MACE-MPA-0 (machine-learned potential) run on MgSiO3 (C2/m) finished: Hill shear modulus = 57.36 GPa, polycrystalline Young's modulus (Hill) = 154.7 GPa [experiment: MgSiO3 (orthorhombic): shear modulus 75.67 GPa (single crystal, 298 K, Hill average from single-crystal elastic constants, Brillouin scattering); MgSiO3 (phase not stated): Young's modulus 90 GPa (ceramic)]
HSE06 hybrid DFT run on SiC(11-20) surface (R-3m), thickness t = 10.8 Å (remark: doubtful: the step to a band edge, which was taken from another method's bands, may not hold here) finished: E_vac − E_VBM = 5.07 eV [experiment: SiC (cubic, F-43m): ionisation energy 7 eV (photoemission threshold)]
DFT-LDA run on chromium palladium cobalt oxide CrPd3Co2O6 (C2/m) finished: electronic density of states near the Fermi level (within about 0.4 eV) = 0.442 states/eV per atom, spin polarization ratio near the Fermi energy = 14.84 %, maximum site-projected spin moment = 2.425 μB
LAK run on α-PbO2-type SnO2 (Pbcn) finished: theoretical widest gap in the density of states around EF = 2.385 eV, theoretical occupied-unoccupied gap = 2.385 eV [experiment: SnO2 (Pbcn): band gap 3.74 eV (film, optical transmission)]
DFT (PBE) run on Ti2CSn MAX phase finished: electronic density of states near the Fermi level (within about 0.4 eV) = 0.490 states/eV per atom
r2SCAN+D3(BJ) run on ordered Sn0.5Ge0.25Si0.25(11-20) surface (R3m), film thickness: 6.4 Å, termination: H finished: conduction band minimum below the vacuum level = 3.35 eV
r2SCAN meta-GGA run on ordered Mg2Si0.25Ge0.75 (Pm-3m) finished: compression modulus = 57 GPa
DFT-LDA run on L12 In3Sc(111) surface, thickness t = 7.7 Å (remark: doubtful: it includes the strain energy of another functional's geometry) finished: surface energy per unit area = 0.88 J m⁻²
DFT (PBE) run on indium iodide InI, free-standing 2D crystal finished: E_vac − E_VBM = 4.88 eV
PBE0@PBE run on hafnium nitride Hf3N4 (Fd-3m) finished: theoretical band gap = 2.64 eV [experiment: Hf3N4 (cubic (c-Hf3N4), I-43d): band gap 1.8 eV]
PET-OMat-S (machine-learned potential) run on InBNP (R3m) finished: compression modulus = 122 GPa
PBE+D3(BJ) run on gallium sulfide GaS, free-standing 2D crystal finished: conduction band minimum below the vacuum level = 3.91 eV
DFT (PBE) run on lutetium indium aluminum arsenide Lu2InAl2As (Amm2), (010) face, thickness t = 8.4 Å finished: electron work function = 3.85 eV
DFT-LDA run on Hg2Zn2Se2TeS (R3m) finished: highest zone-center phonon frequency of the computed cell = 298.3 1/cm
TPSS run on lithium niobium sulfide Li3NbS4 (P-43m) finished: atomic volume = 28.8 Å³/atom
DFT-LDA run on α-Ge finished: compression modulus = 73 GPa [experiment: bulk modulus 77.2 GPa (diamond, 298 K)]